Calculated properties

We ran r2SCAN on hexagonal ZrAuGa [P-6m2, No. 187] and found that its average volume per atom is 18.5 Å^3/atom. When rhombohedral MgZr$_4$N$_5$ [R-3m, No. 166] is calculated with r2SCAN, the width of the transparency window above the lowest plasmon is 0.10 eV, the spectral width of the hyperbolic region is 0.60 eV, the chroma C* is 71, the CIELAB lightness is 90, the redness (a*) is -6 and the b* color value (+ yellow, − blue) is 71. We ran r²SCAN+rVV10 on the tetragonal AgHg$_2$InSe$_4$(001) surface [I-42m, No. 121] and found that its ionization potential (IP) is 5.52 eV. When tetragonal Zr$_2$MoSi$_2$ [P4/mbm, No. 127] is calculated with r2SCAN, the mass density is 6.49 g/cm3, the E$_{compound}$ − E$_{competing}$ phases is 8 meV/atom, the atomization energy per atom is 6.11 eV per atom and the density of states at the Fermi level is 0.31 per eV per atom. When monoclinic InAl$_2$P$_3$ [Cc, No. 9] is calculated with r²SCANh, the ε$_∞$ is 7.70, the lowest optical phonon frequency at Γ is 74 1/cm and the highest zone-centre vibrational frequency including the LO shift is 485 1/cm. We ran r2SCAN on the monoclinic Ca$_2$Cu$_7$Al$_3$(10-2) surface [P2/m, No. 10] and found that its γ$_{surf}$ is 1.37 J m⁻². When monoclinic ordered AgInSe$_{0.5}$S$_{1.5}$ [C2, No. 5] is calculated with r2SCAN, the bulk modulus K is 56 GPa. We ran r²SCAN, for the best-conducting or the mean polarisation on Ti5Ge3 [P63/mcm] (remark: above a zero of ε1 at 0.97 eV that is too damped to count) and found that its ħω_p of the lowest plasmon (most conductive polarisation or polarisation average) is 18.46 eV. We ran r²SCAN+rVV10 on YNiGe2 [Cmcm] and found that its mean interband contribution to Im ε between 800 and 2500 nm is 26.9, its average 700–1350 nm optical absorption per particle volume for a small spherical nanoparticle in water is 6.8 μm² per μm³ and its average 400–700 nm optical absorption per particle volume for a small spherical nanoparticle in water is 15.5 μm² per μm³. When monoclinic titanium nitrate [P2$_1$/c, No. 14] is calculated with r²SCAN+rVV10, the mass density is 2.37 g/cm3, the E$_{compound}$ − E$_{competing}$ phases is -38 meV/atom and the atomization energy per atom is 4.24 eV per atom. In the lab, it shows a density of 2.16 g/cm³. We ran r2SCAN on tetragonal NbPt$_6$Ga [P4/mmm, No. 123] and found that its r2SCAN product λ⟨ω²⟩ of EPC constant and mean square phonon frequency is 24 meV² and its Allen–Dynes logarithmic average frequency is 9.2 meV. We ran r2SCAN on the orthorhombic scandium molybdate(100) surface and found that its γ$_{surf}$ is 0.37 J m⁻². When triclinic Ge$_2$Te$_3$ [P-1, No. 2] is calculated with r²SCAN+rVV10, the shear modulus μ is 7 GPa and the Young's modulus is 17 GPa. We ran r2SCAN on orthorhombic CaRhAs$_2$ [Pnma, No. 62] and found that its bulk modulus K is 69 GPa. We ran perturbation theory (r²SCAN) on triclinic Y$_7$Cu$_3$Te$_{12}$ [P1, No. 1] and found that its ε$_{inf}$ specified in the AMSET settings is 9.5. We ran G0W0@HSE06 on NiO [Fm-3m] (start: HSE06) and found that its G0W0 quasiparticle band gap with an HSE06 starting point is 5.00 eV, its minimum direct quasiparticle gap within a single spin channel (G_0W_0, HSE06 starting point) is 5.37 eV, its CBM exchange splitting (G0W0, HSE06 starting point) is 0.00 eV and its VBM exchange splitting ΔE$_{ex}$ (G₀W₀/HSE06) is 0.00 eV. Measurements on it find an optical gap of 3.8 eV (at an unstated temperature, by optical reflectance).